crystal, space group, system, method, remark, result, expt.
Cd₂HgS₃, P3m1, ε_biax = +2% in the (0001) plane, DFT-PBE, doubtful: the gap is so narrow that the bands may be inverted, reciprocal of the direction-averaged inverse hole effective mass 0.138 m0, -
In4Ga3As7, R3m, R3m order with 14% unlike pairs, SevenNet-l3i5 (machine-learned potential), -, "E_rel (reference: R3m ordering, 29% unlike pairs) 0.681 meV atom⁻¹", -
Co4HfZrSi4, C2/m, -, DFT-PBE, -, cell length a 10.36 Å; b-axis lattice constant 3.740 Å; cell parameter along the c axis 7.481 Å; volumetric mass density 7.587 g/cm^3; average nearest-neighbour interatomic distance 2.373 Å; conventional-cell β 111.2 °, -
scandium tantalate, P2₁, ε_biax = +4.5% in the (100) plane, DFT-PBEsol, -, reciprocal of the direction-averaged inverse hole effective mass 1.013 m0; strain energy Es 48.37 meV atom⁻¹; half-trace of the in-plane stress tensor (compression negative) 14.66 GPa, -
tetragonal BiOCl, P4/nmm, at 4 GPa, HSE06@PBE, -, calculated Eg 3.76 eV, BiOCl (P4/nmm): band gap = 3.21 eV (undoped)
In₃PSb₂, I4/mmm, uniaxially strained by +1.6% along [100], DFT-r2SCAN, -, "DOS within ~0.2 eV of EF 0.557 states/eV per atom; strain energy Es 1.264 meV atom⁻¹; σ (uniaxial, tension positive) 0.908 GPa", -
HZO, P4̄m2, at 4 gigapascals, DFT (LDA), -, calculated direct band gap 4.334 eV, -
alpha-Si3N4, P31c, "+1% biaxial strain in the (0001) plane, other dimensions held", GFN1-xTB (tight binding), -, strain energy Es 3.051 meV atom⁻¹; half-trace of the in-plane stress tensor (compression negative) 4.229 GPa, -
TiSiO4, Cmmm, +3% biaxial strain in the (001) plane, DFT (LDA), doubtful, lowest optical-branch frequency at the BZ center (negative for an imaginary mode) -67.59 1/cm, -
ScIn₂AlO₆, P6̄m2, -, DFT-PBE, -, incompressibility 164 GPa, -
wurtzite CdS, P63mc, -, PBE+rVV10L, -, cell volume per atom 25.6 Å3/atom, volume = 25.12 Å³/atom (diffraction)
Si₃Ge₂Sn, P3m1, -, DFT-PBEsol, -, cell length a 4.029 Å; cell parameter along the c axis 19.77 Å; volumetric mass density 4.162 g/cm^3; average nearest-neighbour interatomic distance 2.431 Å; shortest center-to-vertex distance in the Ge coordination polyhedron 2.395 Å; distance from Ge to its farthest first-shell neighbor 2.641 Å, -
Mg7ZnO8, P2/m, at 4.5 GPa, DFT-PBE, -, distance from Mg to its farthest first-shell neighbor 2.116 Å; volume change -2.724 %, -
InGaAl2P4, R3m, -3% biaxial strain in the (0001) plane, DFT-PBEsol, -, cell volume per atom 20.6 Å3/atom, -
Cd₄Se₃Te, P3m1, uniaxially strained by +3% along [0001], DFT-r2SCAN, -, cell length a 4.375 Å; cell parameter along the c axis 14.84 Å; volumetric mass density 5.496 g/cm^3; average nearest-neighbour interatomic distance 2.696 Å; shortest center-to-vertex distance in the Se coordination polyhedron 2.676 Å; distance from Se to its farthest first-shell neighbor 2.688 Å, -
carbon dioxide-V, -, -, r2SCAN+D3(BJ)-ATM, -, cell volume per atom 7.5 Å3/atom, "CO2 (Pa-3): volume = 14.82 Å³/atom (150 K, diffraction)"